First-principles data

| Formula | Symmetry | System | Theory | Result | measured |
|---|---|---|---|---|---|
| CuH₄NiO₄ | P1̄, No. 2 | - | rVV10 | bulk modulus 56 GPa | - |
| FeNO₂Sr | P4/mmm, No. 123 | (001) biaxial strain, ε = +1% | SevenNet-0 (machine-learned potential) | energy relative to the unstrained cell 1.476 meV/atom; mean in-plane stress, positive in tension 1.988 GPa | - |
| CdPbSSe | P3m1, No. 156 | - | HSE06@PBE | computed smallest direct gap 1.347 eV | - |
| 2H-CSi | - | (0001) biaxial strain, ε = -1% | DFT (PBE) | static dielectric constant 10.5 | unstrained CSi (6H, P63mc): static permittivity = 9.7 |
| CuO | P6₃/mmc, No. 194 | - | r2SCAN meta-GGA | volume 12.7 Å³/atom | CuO (C2/c): volume = 9.85 Å³/atom (diffraction) |
| zinc-blende GaAs | F-43m | +3% uniaxial strain along [110], other dimensions held | SevenNet-0 (machine-learned potential) | energy relative to the unstrained cell 6.166 meV/atom; uniaxial stress, positive in tension 2.698 GPa | - |
| CoCuFe₅Pt | P4/mmm, No. 123 | - | DFT (PBE) | density of states within about 0.2 eV of the Fermi level 0.842 states/eV per atom; spin polarisation near the Fermi level -42.44 %; largest spin moment on one atom 2.591 μB | - |
| Fe₄Ni₂PdPt | Pmm2, No. 25 | (100) biaxial strain, ε = -1.5% | EAM (force field) | volume 12.0 Å³/atom | - |